DFT results

(10-12)-oriented ZnTi4N3 surface (P63/mmc, No. 194) / DFT-r2SCAN / work function φ 3.29 eV
LiMn4N4 (I4/m, No. 87) / DFT-r2SCAN / formation energy per atom -0.51 eV/atom
VW (Pm-3m, No. 221) / DFT-r2SCAN / magnetic moment per atom 0.00 μ_B/atom
RuRh (P-6m2) / DFT-r2SCAN / formation energy per atom 0.03 eV/atom
SiSe (Cmc21) / diffusion Monte Carlo on cohesion (with LDA's fixed nodes) / DMC cohesive energy 3.968 eV/atom
YMnSi (Pnma, No. 62) / DFT-r2SCAN / average volume per atom 19.2 Å³ per atom
Sr2Cu(HSeO3)2(SeO3)2 (P-1) / r2SCAN+rVV10 / theoretical density 4.27 g/cm3 / energy above the convex hull of competing phases -12 meV per atom / cohesive energy of the solid 4.24 eV/atom
Rb2TeSe2 (Cmc21) / r2SCAN+rVV10 / calculated band gap Eg 1.00 eV
CaCoF5 (C2/c, No. 15) / the RPA on the spins' coupling (on r2SCAN+U's orbitals) / RPA energy difference ΔE = E(AFM) − E(FM) -22 meV per magnetic atom / J_RPA for the M–X–M superexchange path -11.0 meV
SrSnS3 (Pnma, No. 62) / r2SCAN+rVV10 / magnetic moment per atom 0.00 μ_B/atom
γ-Nb4N3 (I4/mmm, No. 139) / r2SCAN+DMFT at 600 K / relative DMFT spectral weight of the magnetic ions at the poorer gap edge (taken as 0 for no gap or a gap set by a wide band) 0.00 %
ZrMn6Ga2Sn4 (P6/mmm, No. 191) / DFT-r2SCAN / B0 82 GPa
lanthanum zirconate (La2Zr2O7) (Fd-3m, No. 227) / DFT-r2SCAN / B0 170 GPa [lab value: bulk modulus 168 GPa (powder, synchrotron XRD in a diamond anvil cell)]
Ni5Pd12Zn (Cmmm, No. 65) / DFT-r2SCAN (remark: the magnetic order is undecided) / magnetic moment per atom 0.44 μ_B/atom
chalcopyrite magnesium germanium phosphide / the relaxation of a second structure type (r2SCAN) / ΔEg (DFT) for the transition to the α-NaFeO2-type phase -1.73 eV / ΔV/V0 (original phase → α-NaFeO2 type) -19.6 %
Ti2VO5 (C2/c, No. 15) / DFT-r2SCAN (remark: the magnetic order is undecided) / magnetic moment per atom 0.00 μ_B/atom
copper(II) iodate (Cu(IO3)2) (P21/m, No. 11) / DFT-HSE06 / calculated band gap Eg 3.45 eV
(210)-oriented ordered Mg0.75Zn0.25O surface (Pm-3m, No. 221) / DFT-r2SCAN / specific surface energy 1.68 J/m^2
Sn3Se4 (R-3m) / r2SCAN+rVV10 / magnetic moment per atom 0.00 μ_B/atom
Zr2TiC3 (P-3m1, No. 164) / DFT-r2SCAN / formation energy per atom -0.94 eV/atom
alpha-lithium aluminate, gap: G0W0, wavelength: 150, thickness: 500 / DFT-r2SCAN / calculated Kane parameter Ep for the transition across the lowest direct bandgap 9.58 eV
Ti2Al (P63/mmc), (10-12) surface / DFT-r2SCAN / specific surface energy 2.07 J/m^2
MgZnS2 (P-4m2), (112) surface / DFT-r2SCAN / specific surface energy 0.60 J/m^2
(10-10)-oriented NbAg2 surface (P6/mmm, No. 191) / DFT-r2SCAN / work function φ 4.86 eV
rock-salt barium oxide / AFQMC on cohesion (against r2SCAN+rVV10) / AFQMC correction to E_coh -0.25 eV/atom
sillenite Bi12GeO20 / DFT-r2SCAN / formation energy per atom -1.36 eV/atom
YIn3S6 (R3, No. 146) / DFT-HSE06 / calculated direct band gap 2.20 eV
(211)-oriented LiY2TlO surface (P4/mmm, No. 123) / DFT-r2SCAN / specific surface energy 1.22 J/m^2
zinc thiogallate (ZnGa2S4) (P-42m, No. 111) / the RPA on the bulk modulus (on r2SCAN's orbitals) / random phase approximation (RPA) bulk modulus B 59 GPa
Mn2ZnN (Cmcm, No. 63) / DFT-r2SCAN / magnetic moment per atom 0.00 μ_B/atom
MgTi4Co5 (R-3m), (11-20) surface / DFT-PBEsol / specific surface energy 2.01 J/m^2
Ti2NbSi (P42/n), (110) surface / DFT-PBEsol / work function φ 3.80 eV